DFT results

Cu2GaAlO4 (space group C2/m), neutral Al vacancy (V_Al), +2.4% biaxial strain in the (10-10) plane, 32-atom supercell; LDA+U; net spin moment of the cell 3 μB; largest spin moment on one atom 0.323 μB
MoCoSi (space group F-43m), (110) surface, 5.9 Å film; PET-OMat-S (machine-learned potential); surface energy 1.9 J/m2
alpha-Sn(110) surface, slab thickness 4.6 Å, H-passivated; GGA-PBEsol; surface energy relative to the bulk and H2 molecules 0.453 J/m²
PdNi3(110) surface (space group Pmmm), 4.1 Å thick film; GGA-PBEsol; density of states within about 0.2 eV of the Fermi level 1.956 states/eV per atom; spin polarisation near the Fermi level -77.80 %; largest spin moment on one atom 0.745 μB
cubic perovskite SrTiO3; CHGNet 0.3.0 (machine-learned potential); volume 12 Å³/atom; vs experimental value: volume = 11.85 Å³/atom (diffraction)
AuAg2 (space group P-3m1), (10-11) surface, 7.2 Å film; GGA-PBEsol; density of states within about 0.2 eV of the Fermi level 0.338 states/eV per atom
ZrAl3, (100)-cut slab, ~8 Å thick, outermost Al replaced by Ir; r2SCAN+rVV10; density of states within about 0.2 eV of the Fermi level 0.647 states/eV per atom
LiZnP, (110) film, about 8 Å thick, with Hg for the outermost Li; PBEsol+D3(BJ); work function 4.9 eV
PtNi2(001) surface (space group Immm), 11.6 Å thick film; r2SCAN meta-GGA; work function 4.4 eV
ordered Sn0.125Ge0.625Si0.25 (space group P3m1); r2SCAN meta-GGA; density of states within about 0.4 eV of the Fermi level 0.044 states/eV per atom
NbVN2 (space group P-6), neutral vanadium vacancy (Vac_V) (site 3 of 3), 36-atom cell, chemical potentials of the pure elements; GGA-PBEsol; formation energy 4.8 eV
B2NP (space group P3m1), (11-20) surface, 7.2 Å film; GGA-PBEsol; ionization energy 4.9 eV